Within r²SCAN, Li2GeSe3 (#38) is found to have a formation energy from the elements of -0.9 eV atom⁻¹.
Within Boltzmann equation in PET-MAD, on a structure that the potential relaxed and DFT didn't, LaTa3S6 (#182) (temperature: 300) is found to have a direction-averaged lattice thermal conductivity at room temperature from the phonon BTE with a machine-learning interatomic potential of 5.95 W/(m·K), an average lattice thermal conductivity without isotope scattering at room temperature from the Boltzmann transport equation with a machine-learned interatomic potential of 6.10 W/(m·K), an average phonon broadening relative to mode frequency at room temperature from the BTE with a machine-learning force field of 0.60 %, a coherence fraction κ_C/κ_L at room temperature (MLIP, BTE) of 2.07 %, a 4-phonon scattering normalised by total scattering for heat-transporting modes at room temperature (phonon Boltzmann equation, MLFF) of 11.1 % and a MFP below which phonons contribute 50% of κ_lat at room temperature (ML potential, BTE) of 41.1 nm.
Within r2SCAN+rVV10, TlBiSb (#44) is found to have a mass density of 9.35 g cm⁻³, a decomposition energy ΔE_d (compound minus competing phases) of 51 meV/atom, an atomization energy per atom of 2.51 eV atom⁻¹ and a DOS at E_F of 0.49 per eV per atom.
CaCO3 (#5) (temperature: 300) was studied in Boltzmann equation in r2SCAN, where its average phonon linewidth-to-frequency ratio at room temperature from the Boltzmann transport equation with r2SCAN equals 16.90 %.
NbFeSb (#216) (temperature: 300) was studied in HSE, where its HSE06 BTE lattice thermal conductivity κ_L in the best-conducting direction at room temperature equals 33.18 W/(m·K), its isotropic average of κ_l at room temperature in the absence of isotopic disorder (HSE06 Boltzmann transport calculation) equals 33.54 W/(m·K), its fraction of the scattering of heat-carrying phonons arising from four-phonon (4ph) processes in an HSE06 Boltzmann transport calculation at room temperature equals 3.2 %, its thermal-conductivity-weighted median phonon mean free path at room temperature from HSE06 BTE calculations equals 55.6 nm, its 300 K lattice thermal conductivity (LTC) along a from the Peierls–Boltzmann equation using HSE06 equals 33.18 W/(m·K) and its lattice thermal conductivity κ_b at room temperature from HSE06 BTE calculations equals 33.18 W/(m·K). In experiments on it, the thermal conductivity is 14 W/(m K) (polycrystal, 295 K, laser flash).
ZnBe2Se3 (#156) was studied in r2SCAN+rVV10, where its mass density equals 4.71 g cm⁻³, its decomposition energy ΔE_d (compound minus competing phases) equals 37 meV/atom and its atomization energy per atom equals 3.79 eV atom⁻¹.
Within r²SCAN, the (212) surface of TaMo3 (P4/mmm) is found to have a specific surface energy of 3.2 J/m².
Within r²SCAN, the K6Mg3As4S12 (1 1 0) surface (#220) is found to have an ionization potential (IP) of 4.5 eV.
CsSnBi (#44) was studied in r²SCAN, where its κ_ph,a (300 K, r2SCAN BTE) equals 0.25 W/(m·K), its lattice thermal cond. κ_latt ∥ b (T = 300 K, r2SCAN, Boltzmann eq.) equals 0.25 W/(m·K), its κ_ph ∥ c (300 K, BTE, r2SCAN) equals 0.24 W/(m·K), its cutoff MFP giving half of the total lattice thermal conductivity at room temperature by the BTE with the r2SCAN meta-GGA equals 11.9 nm, its κ_L (avg., isotopically pure, 300 K, r2SCAN-BTE) equals 0.25 W/(m·K) and its τ_4ph⁻¹/τ_tot⁻¹ for heat-carrying modes (r2SCAN-BTE, T = 300 K) equals 15.0 %.
the NaTiS2 (10-12) surface (#194) was studied in r²SCAN, where its E_vac − E_F equals 4.1 eV.
the Ti3AlN (1 3 0) surface (#63) was studied in r²SCAN, where its E_vac − E_F equals 3.9 eV.
Within r²SCAN, ZnGeTeO6 (#102) is found to have a net magnetization of 0.0 μB/atom.
ZnSi8S (#160) was studied in evGW0 from r2SCAN, where its lowest direct quasiparticle bandgap at the evGW₀ level equals 1.74 eV.
Within r²SCAN, Cu2BeTiSe4 (#111) is found to have a computed min. direct gap of 1.47 eV.
Zr10Co5Ir4CuSn2Bi8 (#81) was studied in r²SCAN, where its B_0 equals 131 GPa.
MgAl2Te4 (#82) was studied in r2SCAN+rVV10, where its G-modulus equals 17 GPa and its Young's modulus equals 44 GPa.